Simulation summary

| compound | space group | functional | remark | E_form [eV atom⁻¹] | experimental value |
|---|---|---|---|---|---|
| AlO₆ScY₂ | P6̄m2 | r2SCAN+D3(BJ) | - | -3.73 | - |
| CdMgTe₄Zn₂ | Cm | MACE-MPA-0 (machine-learned potential) | - | -0.59 | - |
| Ba₂MoO₈W | I4̄ | r²SCAN | - | -2.84 | - |
| germanium dioxide | P4₃2₁2 | SevenNet-l3i5 (machine-learned potential) | - | -1.61 | GeO2 (P3121): formation enthalpy = -550 kJ/mol (298 K, thermochemical tables) |
| HfSe₂Te₂Zr | Pm | GGA-PBE | doubtful: it includes the strain energy of another functional's geometry | -1.18 | - |
| In2B2AsP3 | Pm | AM05 | doubtful: it includes the strain energy of another functional's geometry | 0.15 | - |
| MnNi2Pd3Ge3 | Amm2 | r²SCAN | doubtful: it includes the strain energy of another functional's geometry | -0.33 | - |
| BaF₄Sr | R3̄m | revPBE | doubtful: it includes the strain energy of another functional's geometry | -3.75 | - |